When monoclinic Ca2ScAgS4 in No. 10 is calculated with MACE-MPA-0 (machine-learned potential), the bulk elastic modulus is 61 GPa.

We ran DFT-LDA on rhombohedral C3H12AlN in No. 160 (remark: doubtful) and found that its hole conductivity effective mass (directional harmonic mean) is 3.131 m0.

We ran vdW-DF-cx on trigonal SrMg5Bi4 in No. 164 (remark: doubtful: it includes the strain energy of another functional's geometry) and found that its ΔE_f is -0.45 eV atom⁻¹.

We ran GFN1-xTB (tight binding) on trigonal W2MoS5Te in No. 156 (remark: doubtful: it relaxed to a cell whose proportions differ from the given one's by over 8%) and found that its m_e* is 0.88 m0.

We ran PET-OMAD-S (machine-learned potential) on Ta4W2Mo3 in P-3m1 and found that its bulk elastic modulus is 229 GPa.

We ran vdW-DF3-opt2 on monoclinic Co2V2Se3S3 in No. 6 and found that its volume per atom is 15.9 A^3/atom.

We ran r2SCAN+SOC on tetragonal U2Nb in No. 139 and found that its calculated band gap E_g is 0.00 eV.

When trigonal Fr2SnH6 in No. 164 is calculated with SCAN, the calculated band gap E_g is 1.77 eV.

When monoclinic C2H8N2 in No. 14 (at 4 GPa) is calculated with HSE06+D3, the volume per atom is 5.9 A^3/atom. In the lab, C2H8N2 (P21/c) at ambient pressure shows a volume of 6.74 Å³/atom (296 K, diffraction).

We ran HSE on cubic rubidium manganese trichloride in No. 221 (remark: doubtful: it includes the strain energy of another functional's geometry) and found that its ΔE_f is -1.81 eV atom⁻¹. Measurements on RbMnCl3 (hexagonal, hexagonal BaTiO3 type, P63/mmc) find a formation enthalpy of -224.7 kcal/mol (298 K, solution calorimetry).

When tetragonal Sc3PtCu2 in No. 123 is calculated with HSE, the bulk elastic modulus is 103 GPa.

When orthorhombic FeC4O4 in No. 72 (+2% uniaxial strain along [100]) is calculated with optB88-vdW, the calculated minimum direct band gap is 2.167 eV.

We ran PBEsol+SOC on hexagonal UNiGa in No. 189 and found that its DOS near E_F (about ±0.2 eV) is 1.784 states/eV per atom, its highest spin moment of any atom is 1.476 μB and its magnitude of the largest atomic orbital magnetic moment is 1.457 μB.

When trigonal Hg3Zn3S2Se4 in No. 156 is calculated with optB88-vdW, the ΔE_f is -0.52 eV atom⁻¹.

When tetragonal Mg4Ta2Pd3Pt3 in No. 123 is calculated with PET-OMat-S (machine-learned potential), the ΔE_f is -0.67 eV atom⁻¹.

When orthorhombic MgAgZn2Se4 in No. 40 is calculated with HSE (remark: doubtful: it includes the strain energy of another functional's geometry), the configurational energy (I-42m ordering taken as zero) is -17.14 meV atom⁻¹.